Calculated properties

1. Ba2Pd2TeSeO12 in C2: MACE-MPA-0 (machine-learned potential) incompressibility 87 GPa
2. yttrium titanium germanide (YTiGe) in P4/nmm: GAM average volume per atom 21.1 Å3/atom; vs observed: volume 20.85 Å³/atom (diffraction)
3. double perovskite strontium nickel tungstate in I4/m, +2% axial strain along [001] at fixed cross-section: mBJ net magnetization 0.20 μB/atom
4. intermetallic MgYPd in Pnma: MS1 formation enthalpy -0.74 eV atom⁻¹
5. Sc4CoPt3 in Pmm2: MACE-MPA-0 (machine-learned potential) (remark: doubtful: it relaxed to a cell whose proportions differ from the given one's by over 8%) min. optical phonon freq. at Γ (imag. as negative) 47.10 cm-1
6. Ti5Pb3 in P63/mcm, +2.4% uniaxial strain along [0001]: DFT-r2SCAN average volume per atom 20.3 Å3/atom
7. lithium lanthanum ruthenium oxide (LiLa₂RuO₆) in C2/m, biaxially strained by -3.6% in the (001) plane, cell otherwise fixed: DFT-HSE06 average distance from each atom to its closest neighbor 2.007 Å, shortest La nearest-neighbour distance 2.358 Å, longest center-to-vertex distance in the La coordination polyhedron 2.483 Å
8. Te₂SeSO₈ in Cm, +1% axial strain along [010] at fixed cross-section: PET-OMat-S (machine-learned potential) strain energy 1.015 meV per atom, stress along the uniaxial loading direction (positive for tension) 1.930 GPa
9. potassium yttrium sulfide (KYS₂) in R3̄m: DFT-PBEsol calculated min. direct gap 2.877 eV
10. zirconium tantalum tin selenide (ZrTa₂SnSe₈) in P2/m: DFT-HSE06 calculated energy gap 0.00 eV
11. intermetallic Ni₃Co₇ in C2/m: EAM (force field) incompressibility 179 GPa
12. cesium vanadium chloride (CsVCl₆) in F4̄3m: PET-OMat-S (machine-learned potential) average volume per atom 35.8 Å3/atom
13. intermetallic MnNi₇ in I4/mmm: DFT-r2SCAN (remark: doubtful: it includes the strain energy of another functional's geometry) formation enthalpy -0.10 eV atom⁻¹
14. intermetallic Ti₂Rh in I4/mmm: SevenNet-l3i5 (machine-learned potential) average volume per atom 15.5 Å3/atom
15. intermetallic HfMnAuRh in F4̄3m: DFT-r2SCAN mass density 13.16 g cm⁻³, average distance from each atom to its closest neighbor 2.796 Å, lattice parameter a 6.456 Å, ⟨dNN⟩ (Au site, 8-fold coordination) 2.796 Å
16. MnRhNiIn in Pmmm: DFT (LDA) incompressibility 186 GPa